DFT results

trigonal Ga3PSb2 (P3m1, trigonal), at 3 GPa by PET-OMat-S (machine-learned potential) => mean atomic volume 25.5 Å³/atom
rhombohedral potassium zinc phosphide (K4ZnP2) (R-3m, rhombohedral), +1% equibiaxial strain in (0001) by DFT-PBE => mean atomic volume 34.7 Å³/atom [expt.: unstrained K4ZnP2 (R-3m): volume = 34.53 Å³/atom (diffraction)]
cubic PbHfO3 by SevenNet-l3i5 (machine-learned potential) => mean atomic volume 14.4 Å³/atom [expt.: PbHfO3 (Pbam): volume = 13.97 Å³/atom (diffraction)]
trigonal lead mercury sulfide (PbHgS2) (P3m1, trigonal) by DFT-r2SCAN => mean atomic volume 30.5 Å³/atom
monoclinic Ga6N5P (Cm, monoclinic), +2% equibiaxial strain in (001) by DFT-PBE => mean atomic volume 13.4 Å³/atom
K5Ag3 (P3m1) by PET-OMat-S (machine-learned potential) => mean atomic volume 52.1 Å³/atom
MnSe (R-3m) by DFT-PBE => mean atomic volume 19.7 Å³/atom [expt.: MnSe (P63mc): volume = 24.70 Å³/atom (diffraction)]
orthorhombic HfSnGe2O8 (Cmm2, orthorhombic), -2.4% equibiaxial strain in (010) by SevenNet-l3i5 (machine-learned potential) => mean atomic volume 10.8 Å³/atom
cubic C (Fd-3m, cubic), uniaxial strain ε = -0.5% along [110] by r2SCAN+D3(BJ) => mean atomic volume 5.6 Å³/atom [expt.: unstrained C (Fd-3m): volume = 5.67 Å³/atom (303 K, diffraction)]
ScTaO4 (P-4m2), at 1.5 GPa by MACE-MPA-0 (machine-learned potential) => mean atomic volume 10.7 Å³/atom
orthorhombic copper bismuth sulfide (CuBiS2) (Amm2, orthorhombic) by PET-OMat-S (machine-learned potential) => mean atomic volume 20.5 Å³/atom [expt.: CuBiS2 (Pnma): volume = 21.81 Å³/atom (diffraction)]
tetragonal SiGe2C (P-4m2, tetragonal), uniaxial strain ε = +1.5% along [100] by DFT-PBE => mean atomic volume 17.1 Å³/atom
HfTa (Cmmm) by DFT-PBE => mean atomic volume 20.0 Å³/atom
monoclinic indium copper oxide (In3Cu5O4) (Pm, monoclinic) by MACE-MPA-0 (machine-learned potential) => mean atomic volume 16.5 Å³/atom
tetragonal Cu2CdSiSe4 (I-4, tetragonal), +1.2% equibiaxial strain in (001) by DFT-PBEsol => mean atomic volume 22.3 Å³/atom
spinel Ni2GeO4 by DFT-r2SCAN => mean atomic volume 9.9 Å³/atom
trigonal WMoSSe3 (P3m1, trigonal), -1% equibiaxial strain in (0001) by PBE+D3(BJ) => mean atomic volume 18.8 Å³/atom
rhombohedral In2Al3P2As3 (R3m, rhombohedral), at 8 GPa by MACE-MPA-0+D3(BJ) (machine-learned potential) => mean atomic volume 21.7 Å³/atom
orthorhombic ordered Zr0.75Hf0.25O2 (Pmm2, orthorhombic) by SevenNet-0 (machine-learned potential) => mean atomic volume 11.6 Å³/atom
orthorhombic zirconium tantalum niobium nitride (Zr2TaNb2N5) (Imm2, orthorhombic), uniaxial strain ε = +3% along [100] by DFT-r2SCAN => mean atomic volume 11.4 Å³/atom
tetragonal Ba3Sc2O5F2 (I4/mmm, tetragonal) by DFT-PBEsol => mean atomic volume 15.7 Å³/atom
tetragonal ordered Ba0.5Ca0.5F2 (P4/mmm, tetragonal) by DFT-r2SCAN => mean atomic volume 16.5 Å³/atom
Sr3Zr2HfO9 (P4/mmm) by DFT-r2SCAN => mean atomic volume 14.1 Å³/atom
monoclinic cobalt nickel silicide (CoNi3Si8) (C2/m, monoclinic), uniaxial strain ε = +1% along [010] by DFT-PBE => mean atomic volume 13.4 Å³/atom